DFT results

| crystal | symmetry | case | functional | remark | result | expt. |
|---|---|---|---|---|---|---|
| 4H-zinc monosulfide | - | started as P63mc | HSE03 | - | calculated minimum direct band gap 3.285 eV | band gap = 3.85 eV (4H) |
| NbIr | Pmma | on the lattice of WIr | PBEsol | - | electronic DOS in a window of about ±0.2 eV centered on the Fermi energy 0.897 states/eV per atom | - |
| B$_{2}$NP | P$\bar{4}$m2 | -1% biaxial strain in the (001) plane | r2SCAN | doubtful | electron band mass 0.32 mₑ | - |
| Heusler LuPd2Pb | Fm-3m | - | PET-OMAD-S (machine-learned potential) | - | Hill shear modulus 24.08 GPa; Young's modulus (Voigt–Reuss–Hill average) 67.13 GPa; elastic stiffness coefficient c$_{11}$ 119.6 GPa; elastic stiffness coefficient c$_{12}$ 98.82 GPa; elastic stiffness coefficient c$_{44}$ 41.82 GPa; ν$_{VRH}$ 0.394 | - |
| BaZn | Pm$\bar{3}$m | - | r2SCAN | - | electronic DOS in a window of about ±0.2 eV centered on the Fermi energy 0.740 states/eV per atom; mean Fermi speed 6.335 10⁵ m/s; polarization-averaged intraband plasma energy 4.946 eV; product of resistivity and electron mean free path, averaged over directions 13.70 10⁻¹⁶ Ω m² | - |
| CsBiSe$_{2}$ | R$\bar{3}$m | - | r2SCAN | - | electron band mass 0.20 mₑ | - |
| fcc copper | - | - | PBE | - | electronic DOS in a window of about ±0.2 eV centered on the Fermi energy 0.304 states/eV per atom; mean Fermi speed 10.91 10⁵ m/s; polarization-averaged intraband plasma energy 8.935 eV; product of resistivity and electron mean free path, averaged over directions 6.769 10⁻¹⁶ Ω m² | plasma energy = 9.04 eV (unscreened Drude value) |
| boron nitride | P$\bar{6}$m2 | -1.5% biaxial strain in the (0001) plane | GFN1-xTB (tight binding) | - | E$_{strained}$ − E$_{unstrained}$ 14.61 meV atom⁻¹; average of the two in-plane principal stresses (tension taken as positive) -17.47 GPa | - |
| AlBNAs | R3m | - | rev-vdW-DF2 | - | orientationally averaged effective hole mass (harmonic average) 0.310 mₑ; Hill shear modulus 103.7 GPa; Young's modulus (Voigt–Reuss–Hill average) 252.2 GPa; elastic stiffness coefficient c$_{11}$ 331.5 GPa; elastic stiffness coefficient c$_{12}$ 67.60 GPa | - |
| Hf2WCN2 | P3m1 | - | PBEsol | - | ρλ figure of merit for basal-plane transport 8.885 10⁻¹⁶ Ω m²; ρ$_{0}$ × λ (∥ c) 41.35 10⁻¹⁶ Ω m²; ν$_{VRH}$ 0.240; longitudinal sound velocity v$_{l}$ (polycrystalline) 6.113 km s⁻¹; polycrystalline shear wave velocity 3.574 km s⁻¹; Debye temperature from elastic constants 526.9 K | - |
| AuIn2 | Fm-3m | -2% biaxial strain in the (001) plane | CHGNet 0.3.0 (machine-learned potential) | - | V/N 25 Å³ per atom | unstrained AuIn2 (Fm-3m): volume = 22.91 Å³/atom (diffraction) |
| HfTiC | R3m | - | PBEsol | - | formation energy from the elements -0.7 eV per atom | - |
| diamond (carbon) | - | at 20 GPa | MEAM (force field) | - | V/N 5 Å³ per atom | C (Fd-3m) at ambient pressure: volume = 5.67 Å³/atom (283 K, diffraction) |
| ordered Ta$_{0.5}$Nb$_{0.5}$Ag | P4/mmm | - | PBEsol | - | formation energy from the elements 0.3 eV per atom | - |
| NaPCO | R3m | - | PBE | doubtful: it relaxed to a cell whose proportions differ from the given one's by over 8% | electron band mass 1.68 mₑ | - |
| titanium | P6/mmm | - | MEAM (force field) | without LO-TO splitting | highest Γ-point phonon frequency 254 cm⁻¹ | - |
| phase III nitrate of potash | - | - | PBEsol+D3(BJ) | - | calculated E$_{gap}$ 3.0 eV | - |
| cristobalite-type BAsO4 | I-4 | at 5 GPa | vdW-DF-cx | doubtful | orientationally averaged effective hole mass (harmonic average) 2.977 mₑ | - |
| AlB2-type titanium diboride | - | at 2.5 GPa | PET-OMAD-S (machine-learned potential) | - | elastic stiffness coefficient c$_{44}$ 246.2 GPa; ν$_{VRH}$ 0.123; longitudinal sound velocity v$_{l}$ (polycrystalline) 11.31 km s⁻¹; polycrystalline shear wave velocity 7.412 km s⁻¹; Debye temperature from elastic constants 1195 K | TiB2 (P6/mmm) at ambient pressure: C44 = 262.6 GPa (single crystal, 300 K), Poisson's ratio = 0.11 (ceramic, hot pressed), longitudinal speed of sound = 11.21 km/s (ceramic, hot pressed, 98.5% TiB2, zero void fraction), transverse speed of sound = 7.32 km/s (ceramic, density 4.48 g/cm3), Debye temperature = 820 K (calorimetric, low temperature, acoustic modes only convention, low-temperature heat capacity) |
| antifluorite dirubidium selenide | - | -1.5% biaxial strain in the (001) plane | LDA | doubtful | orientationally averaged effective hole mass (harmonic average) 2.148 mₑ | - |
| TiAgIr$_{2}$ | P4/mmm | - | r2SCAN | - | B$_{0}$ 244 GPa | - |
| antifluorite dipotassium monosulfide | - | - | RPBE | - | calculated minimum direct band gap 3.031 eV | - |
| HfNbC$_{2}$ | P$\bar{3}$m1 | - | MACE-MPA-0 (machine-learned potential) | - | formation energy from the elements -0.3 eV per atom | - |
| Ti$_{3}$NbCN$_{3}$ | P4mm | - | SevenNet-l3i5 (machine-learned potential) | - | B$_{0}$ 294 GPa | - |